Calculated properties

## alpha-cristobalite SiO$_2$ in P4$_1$2$_1$2, at 1.5 GPa
r2SCAN+rVV10 results
mean atomic volume: 12.6 Å^3/atom
experiment: SiO2 (P41212) at ambient pressure: volume 14.27 Å³/atom (296 K, diffraction)

## Re$_3$MoO$_{12}$ in P4/mmm
r2SCAN meta-GGA results
density of states within about 0.4 eV of the Fermi energy: 0.190 states/eV per atom

## Ga$_5$SbSe$_9$, atomically thin sheet
PET-OMAD-S (machine-learned potential) results
enthalpy of formation: -0.43 eV atom⁻¹

## GaSiGe$_2$ in P2
PET-OMat-S (machine-learned potential) results
softest optical mode frequency at q = 0 (negative if unstable): 35.25 cm^-1